Simulation summary

Compound, Space group, System, observed, Functional, Remark, Result
ZnTiZr, No. 107, -, -, HSE06, -, lowest optical-branch frequency at the BZ center (negative for an imaginary mode) 164.7 cm^-1
Ga, No. 166, -, "Ga (Cmcm): volume = 18.68 Å³/atom (257 K, diffraction)", BEEF-vdW, -, cell volume per atom 23.6 Å³/atom
InVHfC, No. 164, lattice fixed to that of TiVInC, -, HSE06, -, density of states N(E) averaged over approximately EF ± 0.2 eV 0.454 states/eV per atom
Co2TaB2, No. 139, -1.5% (110) biaxial strain, -, HSE03, without LO-TO splitting, highest Γ-point phonon frequency 701 cm^-1
HgRb2Se2, No. 139, -, -, sX-LDA, -, calculated Eg^dir 2.111 eV
TiHf2SiC4, No. 156, -, -, PET-MAD-S 1.6 (machine-learned potential), without LO-TO splitting, highest Γ-point phonon frequency 764 cm^-1
Ga2Ni2La, No. 139, lattice fixed to that of LaAg2Ga2, -, LDA, -, density of states N(E) averaged over approximately EF ± 0.2 eV 0.796 states/eV per atom
3R-InCuO2, -, -, -, r2SCAN, -, lowest optical-branch frequency at the BZ center (negative for an imaginary mode) 122.2 cm^-1; orientation-averaged phonon thermal conductivity at 300 K 31.17 W/(m K); κL perpendicular to c at 300 K 26.45 W/(m K); lattice thermal conductivity in the c direction at 300 K 40.60 W/(m K); average lattice thermal conductivity of the isotopically pure crystal at 300 K 31.91 W/(m K)
Cu3MoTi4, No. 123, -, -, PBEsol, -, total magnetic moment per atom 0.21 μB per atom
NaO3, No. 4, -0.5% uniaxial strain parallel to [001], -, PBEsol, -, lowest optical-branch frequency at the BZ center (negative for an imaginary mode) 68.61 cm^-1
Ir2Ni, No. 164, -, -, optB88-vdW, -, density of states N(E) averaged over approximately EF ± 0.2 eV 1.335 states/eV per atom; mean carrier speed at the Fermi energy 3.870 10⁵ m/s; spin polarization P close to the Fermi level -5.30 %; maximum site-projected spin moment 0.094 μ_B
TaZnLaCaO6, No. 8, -, -, r2SCAN, -, Voigt–Reuss–Hill shear modulus 59.39 GPa; Young's modulus (Voigt–Reuss–Hill average) 158.3 GPa; νH 0.333; vL (polycrystal) 5.840 km/s; vt (polycrystal) 2.924 km/s
PdRu2Hf3, No. 123, -, -, HSE06, doubtful: it includes the strain energy of another functional's geometry, formation energy from the elements -0.88 eV per atom
WPtNi2, I-4m2, -, -, r2SCAN, -, cell volume per atom 12.9 Å³/atom
CdAlPS, R3m, -, -, r2SCAN, -, cell volume per atom 22.5 Å³/atom
MgSr2Zn, Fm-3m, on the lattice of MgLa2Zn, -, PBEsol, -, "density of states N(E) averaged over approximately EF ± 0.2 eV 0.615 states/eV per atom; mean carrier speed at the Fermi energy 4.624 10⁵ m/s; Drude plasma energy ħω_p averaged over directions 3.885 eV; bulk resistivity × MFP, directional mean 17.92 10⁻¹⁶ Ω m²"
LaO2, No. 12, -, -, HSE12, -, calculated Eg^dir 5.888 eV
RbCdTlCl6, P312, on the lattice of CsCdTlCl6, -, PET-MAD-S 1.6 (machine-learned potential), without LO-TO splitting, highest Γ-point phonon frequency 228 cm^-1
ordered CoGa0.5Al0.5, No. 225, -, -, r2SCAN, -, density of states N(E) averaged over approximately EF ± 0.2 eV 0.499 states/eV per atom; mean carrier speed at the Fermi energy 2.853 10⁵ m/s; Voigt–Reuss–Hill shear modulus 108.5 GPa; Young's modulus (Voigt–Reuss–Hill average) 276.0 GPa; elastic constant C11 292.7 GPa; elastic constant C12 156.3 GPa
Al3Fe3PtRu2Ti3, No. 44, -, -, PET-OMat-S (machine-learned potential), -, Voigt–Reuss–Hill shear modulus 103.8 GPa; Young's modulus (Voigt–Reuss–Hill average) 263.4 GPa; largest normal-mode wavenumber at the simulation cell's Brillouin-zone center 358.7 cm^-1; mixing enthalpy with respect to F-43m TiRuFeAl and F-43m TiPtFeAl -57.74 meV/atom; νH 0.269; vL (polycrystal) 6.336 km/s
ordered Hg0.75Zn0.25S, No. 160, -, -, TPSS, doubtful: it includes the strain energy of another functional's geometry, formation energy from the elements -0.23 eV per atom
VTa3Hf2C6, No. 164, -, -, HISS+SOC, -, density of states N(E) averaged over approximately EF ± 0.4 eV 0.231 states/eV per atom
Ruddlesden-Popper Pb3Ba4O10, -, -, -, PBEsol, -, B0 106 GPa
SnPb3S4, No. 38, +1.6% biaxial (001) strain at constant perpendicular cell length, -, r2SCAN+rVV10, without LO-TO splitting, highest Γ-point phonon frequency 266 cm^-1